At the HSE06@PBE level, CaZn2P2 (space group P-3m1) (-0.75% biaxial strain in the (11-20) plane) shows a computed minimum vertical band gap of 1.889 eV.
At the WC level, SrCaPCl (space group P4/mmm) shows a ΔHf of -1.73 eV atom⁻¹.
According to PBEsol, cubic perovskite PbBaO3 has an a-axis lattice constant of 4.294 Å, a D_calc of 8.232 g/cm^3 and a mean NN distance of 2.325 Å. As measured, it has a = 4.273 Å (cubic perovskite) and a density of 8.3 g/cm³ (perovskite).
At the HSE06@PBE level, a two-dimensional crystal of BiSbS3 shows a computed electronic band gap of 1.19 eV.
At the PBE level, ordered In0.5Ga0.5AlO3 (space group #146) (+2.4% (0001) biaxial strain) shows a reciprocal of the direction-averaged inverse hole effective mass of 1.694 m_e, an energy relative to the unstrained structure of 14.75 meV atom⁻¹ and an avg. in-plane stress (+ = tension) of 9.810 GPa.
According to PBEsol, NbLaBa2O6 (space group #12) (remark: doubtful: the k-points may have missed a band edge, or a crossing of bands) has a reciprocal of the direction-averaged inverse hole effective mass of 3.353 m_e.
According to r2SCAN+D4, GaIn2AsSb2 (space group #156) has a cell volume per atom of 30.5 Å³/atom.
According to GLLB-SC, Li2GeTeO6 (space group #146) (-1.5% (11-20) biaxial strain) (remark: doubtful) has a reciprocal of the direction-averaged inverse hole effective mass of 2.253 m_e.
According to PET-OMat-S (machine-learned potential), CeLaCo2Si2 (space group P4mm) (+1% biaxial strain in the (001) plane) has a cell volume per atom of 19.6 Å³/atom.
According to rSCAN, LuNbO4 (space group P-4m2) (remark: doubtful: it includes the strain energy of another functional's geometry) has a ΔHf of -3.24 eV atom⁻¹.
According to PBEsol, rammelsbergite (NiAs2) (space group #58) ([010] axis strained uniaxially by +3.6%) (remark: without LO-TO splitting) has a maximum zone-center phonon frequency (no LO-TO splitting) of 272 1/cm.
At the PBEsol level, Pt2NiCuAl5 (space group P3m1) (at 3 GPa) shows a change in cell volume of -2.178 %.
At the PBE+U level, VAgLaO4 (space group #129) shows an a-axis lattice constant of 3.972 Å and a unit-cell parameter c of 12.50 Å.
At the PBE level, Al2Ru4NbTi (space group #166) (-0.5% (0001) biaxial strain) shows a DOS within ~0.2 eV of EF of 0.560 states/eV per atom, an energy relative to the unstrained structure of 0.832 meV atom⁻¹ and an avg. in-plane stress (+ = tension) of -1.920 GPa.
At the PBEsol+D3(BJ) level, In3GaS6 (space group R3) (remark: doubtful: it includes the strain energy of another functional's geometry) shows a ΔHf of -0.68 eV atom⁻¹.
According to LDA, SnZrSe4 (space group #164) has a cell volume per atom of 24.1 Å³/atom.
According to PBEsol, a two-dimensional crystal of PtSSe (both in-plane lattice constants changed by +1.2%) has a mean NN distance of 2.423 Å, a thickness between the outermost atoms of 2.645 Å, a shortest center-to-vertex distance in the Se coordination polyhedron of 2.487 Å and a longest center-to-vertex distance in the Se coordination polyhedron of 2.518 Å.
At the LDA level, CrTiN2 (space group P4/mmm) (on the lattice of CrZrN2) shows a magnetic moment per atom of 0.69 μB/atom.
According to r²SCAN, ordered Ba0.5Ca0.5TiO3 (space group #38) (-1.5% (001) biaxial strain) has an a-axis lattice constant of 7.701 Å, a lattice parameter b of 5.495 Å, a unit-cell parameter c of 5.672 Å, a D_calc of 5.107 g/cm^3, a mean NN distance of 2.029 Å and a shortest center-to-vertex distance in the Ba coordination polyhedron of 2.748 Å.
According to PBE+D3(BJ), HfSnPtSe6 (space group P3m1) (-1% uniaxial strain along [1-100]) has a cell volume per atom of 23.3 Å³/atom.
According to revPBE+D3(BJ), ordered CsO3I0.5Br0.5 (space group #8) (-3% (001) biaxial strain) has a cell volume per atom of 19.9 Å³/atom.
At the r²SCAN level, rock-salt CsCl (space group #225) shows a cell volume per atom of 42.9 Å³/atom. Experiment gives it a volume of 43.24 Å³/atom (diffraction).
At the PBE+U level, Nb2MnSr6O12 (space group #12) shows a cell volume per atom of 15.2 Å³/atom.
At the PBE level, Mg3PAs (space group #67) shows a longest center-to-vertex distance in the As coordination polyhedron of 2.701 Å.